{"formula": "orthorhombic Mg₂CdWSe₆", "sg": "No. 44", "xc": "DFT-r2SCAN", "enthalpy of formation [eV atom⁻¹]": -0.6}
{"formula": "α-MnBi", "xc": "optB88-vdW", "DOS within ~0.2 eV of EF [states/eV per atom]": 0.488, "mean Fermi velocity ⟨vF⟩ [10⁵ m/s]": 5.643, "spin polarization around the Fermi energy [%]": 4.52, "maximum spin magnetic moment on a single atom [μB]": 3.422, "expt.": "ordered moment 4 μB (low-temperature phase, NiAs type, for Mn, 10 K, neutron diffraction)"}
{"formula": "rock-salt LiBr", "case": "at 15 GPa", "xc": "PET-OMAD-S (machine-learned potential)", "V/N [A^3/atom]": 15, "expt.": "LiBr (Fm-3m) at ambient pressure: volume 20.81 Å³/atom (diffraction)"}
{"formula": "LiNbO3-type MgTiO₃", "sg": "No. 161", "xc": "DFT-PBE", "remark": "without LO-TO splitting", "highest Γ-point phonon frequency [cm⁻¹]": 763, "expt.": "MgTiO3 (R-3): highest zone-centre phonon 714 cm⁻¹ (powder, 293 K, Raman spectroscopy)"}
{"formula": "Sr3ZrHfTiO9", "sg": "Amm2", "case": "at 5 GPa", "xc": "DFT (LDA)", "harmonic mean of the directional hole effective masses [mₑ]": 1.324}
{"formula": "wurtzite InSb", "case": "+3% biaxial strain in the (11-20) plane", "xc": "PET-OMat-S (machine-learned potential)", "remark": "without LO-TO splitting", "highest Γ-point phonon frequency [cm⁻¹]": 156, "expt.": "unstrained InSb (zincblende, F-43m): highest zone-centre phonon 179.6 cm⁻¹ (300 K, polarized micro-Raman)"}
{"formula": "rhombohedral Tl₃AsSe₃", "sg": "No. 160", "case": "+1.5% shear strain between [1-100] and [11-20]", "xc": "DFT-PBEsol", "average nearest-neighbour interatomic distance [angstrom]": 2.708, "shortest As nearest-neighbour distance [angstrom]": 2.415, "largest As–ligand distance in the first coordination shell [angstrom]": 2.417}
{"formula": "tetragonal PtCu₃Al₄", "sg": "No. 123", "xc": "PET-MAD-S 1.6 (machine-learned potential)", "V/N [A^3/atom]": 13}
{"formula": "trigonal InGaSbAs", "sg": "No. 156", "xc": "DFT-PBE", "density [g/cm^3]": 5.266, "average nearest-neighbour interatomic distance [angstrom]": 2.657, "lattice constant a [angstrom]": 4.372, "lattice parameter c [angstrom]": 7.263, "mean distance d_avg of the 4 nearest atoms from the Sb site [angstrom]": 2.760}
{"formula": "orthorhombic WRu", "sg": "No. 74", "xc": "DFT-r2SCAN", "enthalpy of formation [eV atom⁻¹]": 0.1}
{"formula": "cubic ScPb₂BiO₆", "sg": "No. 225", "xc": "DFT-PBE", "enthalpy of formation [eV atom⁻¹]": -1.6}
{"formula": "monoclinic ordered WGe₀.₅Si₁.₅", "sg": "No. 6", "case": "+3% uniaxial strain along [001], other dimensions held", "xc": "RPBE", "DOS within ~0.4 eV of EF [states/eV per atom]": 0.167}